DFT results

Si2CGe (space group P-4m2, No. 115), (100) surface plane, 15.6 Å thick film by PET-MAD-S 1.6 (machine-learned potential) -> γ_surf 0.80 J m⁻²
TaW (space group Cmmm, No. 65), (100) surface plane, 8.0 Å thick film by PW91 (remark: doubtful: it includes the strain energy of another functional's geometry) -> γ_surf 3.35 J m⁻²
SiGeO4 (space group Pnc2, No. 30) by PBEsol -> formation energy -2.24 eV per atom
NiZnSb (space group F-43m), (110) surface, 10.3 Å film by PBEsol -> γ_surf 1.08 J m⁻²
φ-AgIn2 (space group I4/mcm), (101) surface, 13.4 Å film by PBE (remark: doubtful) -> density of states N(E) averaged over approximately EF ± 0.2 eV 0.428 states/eV per atom
SrMn2As2 (space group P-3m1, No. 164), P-for-As substitution (P_As), substituted fraction x = 1/12 by PBEsol (remark: not the ground state) -> lattice parameter a 3.934 Å, c-axis length 7.239 Å, average nearest-neighbor distance at the 4-coordinate dopant site 2.288 Å, change in average atomic volume -1.126 %
germanium (space group Cmcm, No. 63), (001) surface plane, H-passivated thin film, t = 6.6 Å by PBE -> E_vac − E_VBM 3.95 eV
HfTi4N5 (space group R-3m, No. 166) by r²SCAN+SOC -> density of states N(E) averaged over approximately EF ± 0.4 eV 0.399 states/eV per atom
In2SeS (space group R3m, No. 160), sheet, 2 monolayers by HSE06@PBE -> calculated Eg (direct) 1.851 eV
In5P3AsSb (space group Cm, No. 8), neutral As antisite on the P site (As_P) (site 2 of 3), 30-atom simulation cell, with respect to the elemental phases by PET-OMat-S+D3(BJ) (machine-learned potential) -> energy of formation 0.01 eV
LuIn2GaO6 (space group R3, No. 146), neutral interstitial Lu (Lu_i), simulation box of 40 atoms by PBE -> maximum host-atom displacement Δr_max 0.718 Å
Ga2S2Se (space group Cc, No. 9) by MACE-MPA-0 (machine-learned potential) -> average volume per atom 24.2 Å^3/atom
GaAlS3 (space group P-1, No. 2), neutral Al antisite on the S site (Al_S) (next to 1 Al and 3 Ga), simulation box of 30 atoms by PBEsol (remark: doubtful) -> net spin magnetic moment per cell 0.306 μB, maximum atom-resolved spin moment 0.039 μB
CdHgBeTe3 (space group P3m1, No. 156), (11-20) surface plane, 8.9 Å thick film by LDA (remark: doubtful: it includes the strain energy of another functional's geometry) -> γ_surf 0.27 J m⁻²
MgO (space group Fm-3m), neutral Mg vacancy, 32-atom cell by r2SCAN -> calculated maximum bandgap in the neighbourhood of the Fermi energy 5.745 eV, calculated E_gap (HOMO-LUMO) 0.000 eV [measured: undoped MgO (Fm-3m): band gap = 7.8 eV]
NaCl-type lithium hydride, (110) surface plane, 11.4 Å thick film by LDA -> E_vac − E_VBM 4.46 eV